Simulation summary

crystal & space group & case & functional & result & lab value \\
\hline
AlB2-type vanadium diboride & P6/mmm, hexagonal & under an applied pressure of 10 GPa & r2SCAN meta-GGA & volume per atom 8 Å³/atom & VB2 (P6/mmm) at ambient pressure: volume 7.93 Å³/atom (295 K, diffraction) \\
fcc gold & - & - & DFT (PBEsol) & maximum zone-centre phonon frequency ω$_{max}$ of the modelled cell 148.6 1/cm; Poisson's ratio (Hill) 0.435; longitudinal acoustic velocity (polycrystalline average) 3.272 km s⁻¹; transverse elastic wave velocity in the polycrystal 1.109 km s⁻¹; elastic-constant Debye temperature T$_{D}$ 146.0 K & Poisson's ratio 0.42 (fcc), longitudinal speed of sound 3240 m/s (293 K, hard-drawn), transverse speed of sound 1200 m/s (293 K, hard-drawn), Debye temperature 165 K (compiled low-temperature limit) \\